Calculated properties

r2SCAN gives CuZnInSe3 (copper zinc indium selenide) (space group Cm, #8) a cell volume per atom of 23.9 Å^3/atom.

PBEsol predicts that the Hf-Au-Ag compound Hf2AuAg (space group Pmma, #51) has a cell volume per atom of 18.7 Å^3/atom.

BEEF-vdW predicts that PbS (space group R3m) has a cell volume per atom of 33.9 Å^3/atom. Experiment gives PbS (Fm-3m) a volume of 26.15 Å³/atom (diffraction).

r2SCAN predicts that Cr3Mo3Si2 (chromium molybdenum silicide) (space group R-3, #148) (under an applied pressure of 7.5 GPa) has a cell volume per atom of 12.6 Å^3/atom.

r2SCAN predicts that Zr2AlC MAX phase (space group P63/mmc, #194) has a cell volume per atom of 17.4 Å^3/atom.

LDA gives Mg3SiO (space group Pm-3m) a cell volume per atom of 14.2 Å^3/atom.

PBEsol predicts that CeRu2As2 (cerium ruthenium arsenide) (space group I4/mmm, #139) has a cell volume per atom of 17.5 Å^3/atom.

WC predicts that HfZr2NbS8 (hafnium zirconium niobium sulfide) (space group C222, #21) has a cell volume per atom of 21.3 Å^3/atom.

rigid-ion Morse (force field) predicts that delafossite CuAlO2 (space group R-3m, #166) has a cell volume per atom of 9.8 Å^3/atom. Experiment gives it a volume of 10.04 Å³/atom (diffraction).

MACE-MPA-0 (machine-learned potential) predicts that Ba2TaO4 (barium tantalum oxide) (space group I4/mmm, #139) has a cell volume per atom of 16.9 Å^3/atom.

LAK gives AgAlSiTe4 (space group I-4, #82) (ε_[001] = +1.6%, uniaxial) a cell volume per atom of 33.2 Å^3/atom.

r2SCAN predicts that Y2TiMoCSi2 (space group Cm) has a cell volume per atom of 17.9 Å^3/atom.

PBEsol gives Li2RuO3 (lithium ruthenium oxide) (space group C2/m, #12) (C2 ordering, 50% unlike pairs) a cell volume per atom of 8.4 Å^3/atom.

r2SCAN predicts that the Mo-Ru-Co compound MoRuCo (space group Amm2, #38) (+1% isotropic strain within the (001) plane) has a cell volume per atom of 13.2 Å^3/atom.

rev-vdW-DF2 gives TiSTe (space group P3m1, #156) (+3.6% isotropic strain within the (0001) plane) a cell volume per atom of 24.2 Å^3/atom.

r2SCAN gives Lu (space group P63/mmc) (+0.75% uniaxial strain along [11-20]) a cell volume per atom of 29.1 Å^3/atom. Experimentally, unstrained Lu (P63/mmc) has a volume of 29.50 Å³/atom (diffraction).